When antiperovskite La3InN (space group Pm-3m, No. 221) is calculated with PBE, the volume is 27.2 Å³ per atom. In the lab, it shows a volume of 26.96 Å³/atom (diffraction).

We ran MACE-MPA-0 (machine-learned potential) on Pt2CuAg (space group P4/mmm) and found that its volume is 15.3 Å³ per atom.

We ran PBEsol on MgCN2 (space group R-3m, No. 166) and found that its elastic constant C33 is 382.1 GPa, its elastic constant C44 is 3.13 GPa and its Poisson's ratio (Hill average) is 0.383.

We ran r²SCAN on HfNbC2 (space group P4/mmm) and found that its resistivity times mean free path, ρλ (mean over directions) is 10.25 10⁻¹⁶ Ω m², its resistivity times mean free path, ρλ (in the basal plane) is 10.96 10⁻¹⁶ Ω m², its resistivity times mean free path, ρλ (along c) is 9.085 10⁻¹⁶ Ω m², its Poisson's ratio (Hill average) is 0.202, its longitudinal speed of sound in a polycrystal is 7.305 km/s and its transverse speed of sound in a polycrystal is 4.465 km/s.